Computed values

formula & symmetry & system & functional & remark & result & lab value \\
\hline
MgAl2Se2S2 & P2 & - & r²SCAN & - & electron band mass 0.29 m₀ & - \\
HfO2 & Pca21 & -3% uniaxial strain along [010] & HLE16 & - & computed smallest valence-to-conduction band gap at the same k-point 4.535 eV & unstrained HfO2 (phase not stated): smallest direct gap = 5.9 eV \\
YRhH6 & R-3m & - & PET-OMAD-S (machine-learned potential) & - & elastic constant C$_{44}$ 44.43 GPa; Poisson's ratio (Voigt–Reuss–Hill average) 0.202; aggregate compressional wave velocity V$_P$ 5.849 km s⁻¹; transverse elastic wave velocity in the polycrystal 3.576 km s⁻¹; θ$_D$ from elastic constants 590.8 K & - \\
Ga2SbN2As & P3m1 & - & r²SCAN & - & formation enthalpy 0.2 eV per atom & - \\
Ca$_2$Cu$_3$ intermetallic & Immm & - & HSE12s & - & D(E) averaged from about 0.2 eV below to about 0.2 eV above E$_F$ 0.401 states/eV per atom & - \\
MgCdPb2Sb4 & I-4 & - & GGA-PBEsol & - & D(E) averaged from about 0.2 eV below to about 0.2 eV above E$_F$ 0.088 states/eV per atom & - \\
NaSrBi intermetallic & F$\bar{4}$3m & - & GGA-PBEsol & without LO-TO splitting & highest-frequency Γ mode without LO–TO splitting 137 cm-1 & - \\
Sn4SeTe3 & R-3m & - & GGA-PBEsol & - & formation enthalpy -0.3 eV per atom & - \\
TaVO$_5$ (tantalum vanadium oxide) & P$\bar{1}$ & - & BEEF-vdW & - & mean atomic volume 12 Å³/atom & TaVO5 (Pnma): volume = 16.19 Å³/atom (diffraction) \\
HgPbS$_2$ (mercury lead sulfide) & P$\bar{4}$m2 & at 1.5 GPa & N12 & without LO-TO splitting & highest-frequency Γ mode without LO–TO splitting 264 cm-1 & - \\
ordered MgS$_{0.5}$Se$_{0.5}$ & P$\bar{4}$m2 & -1.2% uniaxial strain along [001] & HSE & - & computed band gap E$_g$ 3.9 eV & - \\
Ti$_3$Nb$_3$Au$_2$ intermetallic & R32 & - & r2SCAN+rVV10 & - & mean atomic volume 17 Å³/atom & - \\
RbInS$_2$ (rubidium indium sulfide) & I$\bar{4}$m2 & - & GGA-PBEsol & - & elastic constant C$_{13}$ 19.62 GPa; elastic constant C$_{33}$ 57.30 GPa; elastic constant C$_{44}$ 17.19 GPa; Poisson's ratio (Voigt–Reuss–Hill average) 0.284; aggregate compressional wave velocity V$_P$ 3.752 km s⁻¹; transverse elastic wave velocity in the polycrystal 2.061 km s⁻¹ & - \\
Al$_3$In$_2$P$_4$As & R3m & - & GGA-PBEsol & without LO-TO splitting & highest-frequency Γ mode without LO–TO splitting 435 cm-1 & - \\
ordered Cs$_{0.5}$Rb$_{0.5}$S & Imm2 & - & GGA-PBEsol & - & static dielectric constant ε$_0$ 5 & - \\
Be$_2$Si$_2$PAs$_3$ & C2 & - & GGA-PBEsol & - & bulk modulus B 86 GPa & - \\
MnPdNi2 & C2/m & - & AM05 & - & magnetic moment per atom 1.2 μB per atom & - \\
ordered AlP$_{0.75}$As$_{0.25}$ & R3m & -0.5% biaxial strain in the (0001) plane & GGA-PBEsol & - & frequency of the lowest Γ-point optical mode (negative values denote imaginary frequencies) 66.54 cm-1; isotropic average of the lattice thermal conductivity tensor at 300 K 43.13 W/m-K; 300 K lattice thermal conductivity (LTC) transverse to the c axis 50.77 W/m-K; directionally averaged lattice thermal conductivity at 300 K without isotope scattering 43.13 W/m-K & - \\
Li$_2$LaYTe$_4$ (lithium lanthanum yttrium telluride) & P2/m & - & r²SCAN & - & computed band gap E$_g$ 1.4 eV & - \\
CaNiC (calcium nickel carbide) & P4$_2$/mmc & - & PET-OMat-S (machine-learned potential) & - & mean atomic volume 16 Å³/atom & - \\
HgCd$_2$MgSSe$_3$ & Pm & - & DD-PBE0 & - & computed band gap E$_g$ 1.5 eV & - \\
GaB$_4$As$_2$P$_2$Sb & P1 & - & PET-OMAD-S (machine-learned potential) & - & modulus of rigidity (Hill average) 87.82 GPa; VRH Young's modulus 212.3 GPa; highest phonon frequency at q = 0 for the cell used in the calculation 720.5 cm-1; alloy formation enthalpy from the I$\bar{4}$ parent compounds GaB$_4$P$_4$Sb and GaB$_4$As$_4$Sb 1.732 meV atom⁻¹; Poisson's ratio (Voigt–Reuss–Hill average) 0.209; Vickers hardness (empirical model) 13.26 GPa & - \\
Sn$_3$STe$_5$ & R3 & - & rVV10 & - & mean atomic volume 31 Å³/atom & - \\
Cu3Pt & I4/mmm & - & r2SCAN-L & - & mean atomic volume 13 Å³/atom & - \\